Simulation summary

BaCdGe (P-6m2); r2SCAN+rVV10; E_form -0.56 eV/atom
RbBiTe2 (R-3m); r2SCAN with spin-orbit coupling; energy gap from the r2SCAN meta-GGA with spin-orbit interaction 0.68 eV
Li₄H₃F (P3m1); r2SCAN; cell volume per atom 9.8 Å³ per atom
Y₂ZnN₂S (R3m); r2SCAN; E_form -1.46 eV/atom
RaSn₂P₂ (Pnma); r2SCAN; cell volume per atom 29.0 Å³ per atom
MoTeSe (P6₃mc); HSE06+D3; calculated electronic band gap 0.88 eV
YAgO₂ (R-3m); HSE06; cell volume per atom 16.5 Å³ per atom
AlMoO₄ (C2/m); LDA; static k value 29.2
wurtzite AlP (P63mc); r2SCAN; optical dielectric constant calculated with r2SCAN 7.37 [observed: AlP (F-43m): electronic permittivity = 7.54]
CsPd₂Se₃ (R-3m); HSE06; calculated E_g (direct) 1.34 eV
ZrNb (Pm-3m); r2SCAN; largest local moment 0.95 μB; net magnetization 0.00 T; Fermi-level spin polarization magnitude 0.0 %; energy change from FM to the most stable non-FM ordering -20 meV per magnetic atom
BaTaN₂ (P4/nmm); r2SCAN+rVV10; largest principal value of the plasma frequency tensor 3.61 eV; plasma frequency spread Δω_p (max − min) 0.63 eV
TlAuS₂ (I-42d); HSE06 with spin-orbit coupling; SOC-included electronic gap at the HSE06 level 0.12 eV; E_inv (HSE06, negative for inverted bands) -0.98 eV; topological gap (HSE06) 0.12 eV
CsY₃Zn₄Te₂ (P-6m2); r2SCAN; current spin polarization P (majority minus minority) 0.0 %; lowest plasma frequency ω_p along any direction 0.52 eV; largest principal value of the plasma frequency tensor 2.47 eV; ρλ 54.1 10⁻¹⁶ Ω m²; (ρλ)_min (best transport axis) 38.7 10⁻¹⁶ Ω m²; ρλ along the worst axis 269.2 10⁻¹⁶ Ω m²
CsLa₂CuSe₄ (Cmcm), element: Cu; PBEsol, harmonic; DFT-PBEsol per-axis ⟨u²⟩^(1/2) of Cu at T = 298 K 0.126 Å
LiSbSe2 (Cm); HSE06; calculated electronic band gap 0.38 eV
CaLaBe₂Si₂ (P-3m1); r2SCAN (remark: the magnetic order is undecided); largest local moment 0.06 μB; net magnetization 0.03 T; Fermi-level spin polarization magnitude 6 %
TlSbO₃ (Fd-3m); r2SCAN; effective mass of electrons 0.27 mₑ
Y₃Zn₁₁ (Immm); r2SCAN; net magnetization 0.00 μB per atom
NiGa (P6/mmm); r2SCAN+rVV10; average vacancy-set energy 1.85 eV
AuHgGaP₂ (I2₁2₁2₁); r2SCAN; net magnetization 0.00 μB per atom
åkermanite-type Sr₂FeSi₂O₇; r2SCAN, Reuss's bound at 300 K; r2SCAN Reuss-averaged bulk modulus at 300 K 89.5 GPa
Na₂PtH₂ (Immm); r2SCAN; ρ(300 K) for 8 nm × 8 nm wire from r2SCAN 9.0 μΩ cm
ScSCl (Pmmn); r2SCAN; cell volume per atom 24.2 Å³ per atom